formula & space group & functional & volume [Å³ per atom] & experimental value \\
\hline
NiAl₅ & No. 140 & DFT-r2SCAN & 15.5 & - \\
cubic antiperovskite Rb₃AuO & - & DFT-r2SCAN & 33.4 & volume = 33.29 Å³/atom (diffraction) \\
NaReO₄ & No. 121 & DFT-r2SCAN & 15.0 & - \\
Ca₂FeN₂ & No. 12 & DFT-r2SCAN & 15.6 & - \\
Sn2(BF4)BrF2 & P1 & r2SCAN+rVV10 & 18.0 & - \\
Nb₃Re & No. 123 & DFT-r2SCAN & 17.0 & - \\
In₃SeBr₃ & No. 26 & r2SCAN+rVV10 & 31.3 & - \\
LaPtP & No. 109 & DFT-r2SCAN & 21.2 & - \\
CaMgAs & No. 129 & DFT-r2SCAN & 23.0 & - \\
Ag2ZnCl4 & I-42m & r2SCAN+rVV10 & 26.0 & - \\
La₂Bi₃Te₃I₉ & No. 8 & DFT-r2SCAN & 44.0 & - \\
SrGaSi & No. 187 & DFT-r2SCAN & 23.9 & - \\
CaCdPb₂ & No. 123 & DFT-r2SCAN & 27.6 & - \\
BaSbO₃ & No. 148 & DFT-HSE06 & 15.2 & - \\
Rb₂HgZnP₂ & No. 44 & r2SCAN+rVV10 & 27.4 & - \\
LiSnP & No. 166 & DFT-r2SCAN & 22.4 & - \\
ScTa₂O₂N₃ & No. 63 & DFT-r2SCAN & 12.9 & - \\
TaVO5 & Cmcm & DFT-r2SCAN & 16.7 & TaVO5 (Pnma): volume = 16.19 Å³/atom (diffraction) \\
CaZnAsH & No. 156 & DFT-r2SCAN & 16.9 & - \\
TaCrH3 & P4/nmm & DFT-r2SCAN & 8.4 & - \\
Sr₆O₃N₂ & No. 12 & DFT-PBE & 20.9 & - \\
AlPS₄ & No. 112 & rev-vdW-DF2 & 24.0 & AlPS4 (P222): volume = 23.99 Å³/atom (diffraction) \\
TlSbF₆ & No. 148 & r2SCAN+rVV10 & 15.3 & - \\
YCu₂Be₂Al & No. 65 & DFT-PBEsol & 13.7 & - \\